Computed values

[PBEsol] Fe₂Co₃Pt₃ intermetallic [P4mm], using the Fe₂Co₃Ni₃ cell parameters: average DOS within approximately ±0.2 eV of the Fermi level = 0.980 states/eV per atom, spin polarisation near the Fermi level = 7.48 %, highest spin moment of any atom = 2.528 μB
[PBE] rock-salt ZrS [Fm-3m]: average DOS within approximately ±0.2 eV of the Fermi level = 0.637 states/eV per atom, Fermi-surface average of vF = 8.218 10⁵ m/s, Hill shear modulus = 55.93 GPa, isotropic Young's modulus in the Voigt–Reuss–Hill (VRH) scheme = 147.6 GPa, second-order elastic constant C11 = 319.3 GPa, second-order elastic constant C12 = 44.70 GPa
[r2SCAN] copper tin oxide CuSnO₂ [P4/nmm]: average DOS within approximately ±0.2 eV of the Fermi level = 0.349 states/eV per atom
[PBE] niobium molybdenum nitride NbMoN₂ [Imm2], ε_biax = -1.5% in the (001) plane: average DOS within approximately ±0.2 eV of the Fermi level = 0.371 states/eV per atom
[LDA] hafnium titanium niobium nitride HfTi₂Nb₂N₅ [R3m]: average DOS within approximately ±0.2 eV of the Fermi level = 0.381 states/eV per atom
[LAK] ZrTi3Si2Ge2 [Pm], at 16 GPa: average DOS within approximately ±0.2 eV of the Fermi level = 0.316 states/eV per atom
[GFN1-xTB (tight binding)] CSi₃ [P3m1], +1% [0001] uniaxial strain: average DOS within approximately ±0.2 eV of the Fermi level = 0.059 states/eV per atom, E_strain = 1.367 meV/atom, stress along the uniaxial loading direction (positive for tension) = 2.395 GPa
[PBEsol] titanium germanide TiGe [P6₃/mmc], using the SnGe cell parameters (remark: doubtful): average DOS within approximately ±0.2 eV of the Fermi level = 0.606 states/eV per atom, Fermi-surface average of vF = 2.423 10⁵ m/s
[PBEsol] CuCdPI [Pmm2], at 1 GPa: average DOS within approximately ±0.2 eV of the Fermi level = 0.417 states/eV per atom, Fermi-surface average of vF = 4.605 10⁵ m/s
[PBE+D3] CuCl2 [P-3m1]: average DOS within approximately ±0.2 eV of the Fermi level = 1.192 states/eV per atom, Fermi-surface average of vF = 1.310 10⁵ m/s, spin polarisation near the Fermi level = -97.60 %, highest spin moment of any atom = 0.530 μB; vs lab value: CuCl2 (monoclinic layered, C2/m): ordered moment 0.5 μB (for Cu, 2 K, neutron powder diffraction)
[PBE] Au₂Ge₂Se₅ [P3̄m1] (remark: doubtful): average DOS within approximately ±0.2 eV of the Fermi level = 0.471 states/eV per atom
[PBE] L12 LaSn3 [Pm-3m] (remark: doubtful): average DOS within approximately ±0.2 eV of the Fermi level = 0.619 states/eV per atom, Fermi-surface average of vF = 5.940 10⁵ m/s
[WC] Mn₄HgPb intermetallic [P6̄m2], +2.4% biaxial strain in (101̄0), no Poisson relaxation: average DOS within approximately ±0.2 eV of the Fermi level = 0.903 states/eV per atom, spin polarisation near the Fermi level = 14.61 %, highest spin moment of any atom = 3.517 μB
[PBE] CoNi₂Al₆ intermetallic [P3̄m1], using the CoNi₂Si₆ cell parameters: average DOS within approximately ±0.2 eV of the Fermi level = 0.489 states/eV per atom
[PBEsol] YTaAg₃Ga₃ intermetallic [P4̄m2] (remark: doubtful): average DOS within approximately ±0.2 eV of the Fermi level = 0.516 states/eV per atom
[LDA] Zr₂CO [R3̄m], at 7.5 GPa: average DOS within approximately ±0.2 eV of the Fermi level = 0.277 states/eV per atom, Fermi-surface average of vF = 7.421 10⁵ m/s
[r2SCAN] CuMg4As3 [P-6m2], at 2 GPa: average DOS within approximately ±0.2 eV of the Fermi level = 0.099 states/eV per atom
[r2SCAN] AlSb [R-3m], at 2 GPa: average DOS within approximately ±0.2 eV of the Fermi level = 0.487 states/eV per atom, Fermi-surface average of vF = 14.48 10⁵ m/s, second-order elastic constant C11 = 75.48 GPa, second-order elastic constant C12 = 75.74 GPa, second-order elastic constant C13 = 56.14 GPa, second-order elastic constant C33 = 77.53 GPa
[PBEsol] AuZn intermetallic [P6₃/mmc]: average DOS within approximately ±0.2 eV of the Fermi level = 0.256 states/eV per atom
[PBEsol] ScMo₂Cr intermetallic [P2/m], ε_biax = -2% in the (100) plane: average DOS within approximately ±0.2 eV of the Fermi level = 1.063 states/eV per atom, Fermi-surface average of vF = 3.517 10⁵ m/s, E_strain = 9.362 meV/atom, direction-averaged in-plane stress σip (positive for tension) = -4.880 GPa
[r2SCAN] bismuth iron oxide BiFeO₃ [R3m]: average DOS within approximately ±0.2 eV of the Fermi level = 0.356 states/eV per atom, spin polarisation near the Fermi level = -42.33 %, highest spin moment of any atom = 3.784 μB; vs lab value: BiFeO3 (rhombohedrally distorted perovskite, R3c): ordered moment 4.11 μB (single crystal, for Fe)
[PBE] Pt₃NiGe₂Si₂ [Pm], +1.2% [010] uniaxial strain: average DOS within approximately ±0.2 eV of the Fermi level = 0.293 states/eV per atom, stress along the uniaxial loading direction (positive for tension) = 1.554 GPa
[PBE+D2] Ti2MnFe [P4/mmm], +2.25% biaxial strain in the (001) plane, other dimensions held: average DOS within approximately ±0.2 eV of the Fermi level = 0.624 states/eV per atom, Fermi-surface average of vF = 3.815 10⁵ m/s, spin polarisation near the Fermi level = -54.62 %, highest spin moment of any atom = 0.871 μB
[PBE] HfSi₃C₂Ge₂ [P3m1], at 12 GPa: average DOS within approximately ±0.2 eV of the Fermi level = 0.414 states/eV per atom
[PBE] Fe₆CoPt intermetallic [P4/mmm]: average DOS within approximately ±0.2 eV of the Fermi level = 0.581 states/eV per atom, spin polarisation near the Fermi level = -40.80 %, highest spin moment of any atom = 2.755 μB
[PBEsol] niobium aluminum antimonide Nb₆AlSb [Pm3̄], +1% [111] uniaxial strain: average DOS within approximately ±0.2 eV of the Fermi level = 1.324 states/eV per atom, E_strain = 0.637 meV/atom, stress along the uniaxial loading direction (positive for tension) = 1.209 GPa
[LDA] TaNbN [P4/nmm]: average DOS within approximately ±0.2 eV of the Fermi level = 0.543 states/eV per atom
[r²SCAN+rVV10] Pt2SSeTe2 [Pm], -1% biaxial strain in the (001) plane: average DOS within approximately ±0.2 eV of the Fermi level = 0.273 states/eV per atom, E_strain = 1.486 meV/atom, direction-averaged in-plane stress σip (positive for tension) = -1.087 GPa
[BLYP] cubic perovskite SrTaO3 [Pm-3m]: average DOS within approximately ±0.2 eV of the Fermi level = 0.249 states/eV per atom
[PBEsol] delta-AuSn [P6₃/mmc], +3% biaxial strain in (101̄0), no Poisson relaxation: average DOS within approximately ±0.2 eV of the Fermi level = 0.338 states/eV per atom, Fermi-surface average of vF = 11.17 10⁵ m/s, direction-averaged in-plane stress σip (positive for tension) = 4.958 GPa
[PBEsol] AlB2-type YB₂, ε_biax = +2% in the (0001) plane: average DOS within approximately ±0.2 eV of the Fermi level = 0.319 states/eV per atom, Fermi-surface average of vF = 6.027 10⁵ m/s
[PBEsol] ordered Hf₀.₅Zr₀.₅N [P4/mmm], -1% [100] uniaxial strain: average DOS within approximately ±0.2 eV of the Fermi level = 0.304 states/eV per atom, Fermi-surface average of vF = 10.21 10⁵ m/s, E_strain = 1.337 meV/atom, stress along the uniaxial loading direction (positive for tension) = -3.609 GPa